Computed values

[DFT-PBE] BiSbTe3, two-dimensional structure: ionization energy = 5.10 eV
[PBE+D3(BJ)] Ag3Cu3AlSn (Pm, #6): density of states within about 0.2 eV of the Fermi energy = 0.286 states/eV per atom
[DFT-PBEsol] zinc phosphide (Zn3P2) (P-3m1, #164): calculated E_g = 0.00 eV; vs experiment: Zn3P2 (P42/nmc): band gap 1.5 eV (300 K, direct)
[DFT-PBE] Ca2ZrTiO6 (I4/m, #87) (remark: without LO-TO splitting): maximum zone-center phonon frequency (no LO-TO splitting) = 799 cm⁻¹
[DFT-PBE] Ni2AlFe (P4/mmm, #123), cell parameters taken from Ni2MnFe: magnetization M = 0.83 μB per atom
[GW (G0W0 from PBE)] C (Fd-3m), -1% uniaxial strain along [110]: calculated smallest direct gap = 7.160 eV; vs experiment: unstrained C (diamond, Fd-3m): smallest direct gap 7.12 eV (natural diamond, onset of direct absorption, optical absorption)
[DFT (LDA)] MgZn4S4Se (R3m, #160), +1.5% [1-100] uniaxial strain, lateral dimensions fixed: harmonic average of the effective mass of holes over crystal directions = 0.391 m_e, strain energy E_s = 1.466 meV atom⁻¹, tension-positive uniaxial stress = 1.781 GPa
[DFT-PBE] Sc2Cr3Si5 (Ibam, #72): unit-cell parameter a = 9.210 angstrom, cell length b = 12.23 angstrom, cell parameter along the c axis = 5.242 angstrom
[DFT-PBE] CdHgSTe (R3m), -3% biaxial strain in the (0001) plane: unit-cell parameter a = 4.329 angstrom, cell parameter along the c axis = 22.36 angstrom, ρ_calc = 6.487 g/cm^3, average nearest-neighbor distance ⟨d_NN⟩ = 2.625 angstrom, min. S–1NN distance = 2.537 angstrom, longest center-to-vertex distance in the S coordination polyhedron = 2.638 angstrom
[DFT (LDA)] BaLaTi2O6 (Fm-3m), +3.38% shear strain between [001] and [110]: average nearest-neighbor distance ⟨d_NN⟩ = 2.106 angstrom, min. La–1NN distance = 2.727 angstrom, longest center-to-vertex distance in the La coordination polyhedron = 2.793 angstrom
[vdW-DF] Sn3Si (P3m1): E_f = 0.14 eV/atom
[DFT-PBE] zinc-blende aluminum phosphide (F-43m, #216), cell parameters taken from GaP: calculated E_g = 1.63 eV; vs experiment: unstrained AlP (zincblende, F-43m): band gap 2.45 eV (298 K, indirect)
[DFT-PBE] Mg6GeZnSe8 (C2/m, #12): E_f = -0.99 eV/atom
[DFT-PBE] BAlP2 (P-4m2, #115): lowest zone-center optical phonon frequency (negative if imaginary) = 190.9 cm⁻¹
[DFT-r2SCAN] tantalum diarsenide (TaAs2) (I4/mmm, #139) (remark: doubtful: it includes the strain energy of another functional's geometry): E_f = -0.23 eV/atom
[DFT-r2SCAN] Ag2MgHgAs2S6 (P1, #1): ρ_calc = 4.872 g/cm^3, average nearest-neighbor distance ⟨d_NN⟩ = 2.348 angstrom, unit-cell parameter a = 6.555 angstrom, cell length b = 6.574 angstrom, cell parameter along the c axis = 7.761 angstrom, average of the 4 shortest interatomic distances from the Mg site = 2.485 angstrom
[DFT-PBE] Ni2InSb (Pmn21, #31), uniaxial strain ∥ [100]: +2%: density of states within about 0.2 eV of the Fermi energy = 0.382 states/eV per atom, strain energy E_s = 0.685 meV atom⁻¹, tension-positive uniaxial stress = 0.615 GPa
[DFT-PBE] Ta3NiSi4 (Pm): density of states within about 0.2 eV of the Fermi energy = 0.434 states/eV per atom
[HSE06@PBE] gamma-dicalcium silicate, -4.5% equibiaxial strain in (001): calculated E_g = 6.20 eV
[DFT-PBEsol] Ga4Se3S, sheet, -1% biaxial strain in its plane: average nearest-neighbor distance ⟨d_NN⟩ = 2.399 angstrom, distance between the outermost atomic planes = 4.896 angstrom, min. S–1NN distance = 2.352 angstrom, longest center-to-vertex distance in the S coordination polyhedron = 2.352 angstrom
[PBE+D3(BJ)] WAsI (P-6m2, #187), at a pressure of 2 GPa: relative volume change = -2.308 %
[PET-MAD-S 1.6 (machine-learned potential)] K2NiF4-type calcium orthogermanate (I4/mmm, #139), at a pressure of 15 GPa: atomic volume = 10.8 Å3/atom; vs experiment: Ca2GeO4 (Pnma) at ambient pressure: volume 14.46 Å³/atom (295 K, diffraction)
[PET-OMat-S (machine-learned potential)] RuIrSi4 (P4/mmm), +1% biaxial strain in the (110) plane (remark: doubtful: it relaxed to a cell whose proportions differ from the given one's by over 8%): atomic volume = 15.6 Å3/atom
[DFT-PBEsol] InAl5N5As (P3m1, #156): E_f = -0.88 eV/atom